Simulation summary

In the lab, C7H9N (Fdd2) shows a = 13.782, b = 14.805, c = 6.317 Å (120 K, diffraction, on the paper's own axes). Within HSE06+D3, C7H9N (Fdd2) (at 0.5 GPa) is found to have a lattice constant a of 13.54 Å, a lattice constant b of 14.33 Å, a lattice constant c of 6.124 Å, a density of 1.198 g/cm³, a mean distance to the nearest neighbour of 1.131 Å and a shortest distance from H to its first shell of neighbours of 1.082 Å.
Within r²SCAN, ordered Cu2Zn0.5Hg0.5SnSe3Te (Cm) (-3% uniaxial strain along [010]) is found to have a lattice constant a of 11.90 Å, a lattice constant b of 8.042 Å, a lattice constant c of 8.345 Å, a density of 6.181 g/cm³, a mean distance to the nearest neighbour of 2.472 Å and a shortest distance from Sn to its first shell of neighbours of 2.569 Å.
Within r²SCAN, KYNb2O6 (I-42m) is found to have a lattice constant a of 5.577 Å, a lattice constant c of 8.071 Å, a density of 5.422 g/cm³ and a mean distance to the nearest neighbour of 2.125 Å.
ReCrPb2O6 (Fm-3m) was studied in GGA-PBEsol (remark: doubtful), where its lattice constant a equals 7.810 Å, its density equals 10.44 g/cm³ and its mean distance to the nearest neighbour equals 2.113 Å.
ordered SnSe0.8Te0.2 (I4/mmm) was studied in r²SCAN, where its lattice constant a equals 4.316 Å, its lattice constant c equals 30.42 Å, its density equals 6.078 g/cm³ and its mean distance to the nearest neighbour equals 3.003 Å.
Ag8SF6 (R-3) was studied in r²SCAN, where its lattice constant a equals 9.132 Å, its lattice constant c equals 9.907 Å, its density equals 7.026 g/cm³ and its mean distance to the nearest neighbour equals 2.210 Å.
Within r²SCAN, Fe3RuTi4 (I4/mmm) (-0.75% biaxial strain in the (001) plane) is found to have a lattice constant a of 4.178 Å, a lattice constant c of 23.92 Å, a density of 7.319 g/cm³, a mean distance to the nearest neighbour of 2.559 Å, a shortest distance from Fe to its first shell of neighbours of 2.548 Å and a longest distance from Fe to its first shell of neighbours of 2.584 Å.
Ge7Si4C3 (R3m) (+1.6% biaxial strain in the (0001) plane) was studied in r²SCAN, where its lattice constant a equals 3.699 Å, its lattice constant c equals 62.59 Å, its density equals 4.411 g/cm³, its mean distance to the nearest neighbour equals 2.138 Å, its shortest distance from Si to its first shell of neighbours equals 1.885 Å and its longest distance from Si to its first shell of neighbours equals 2.397 Å.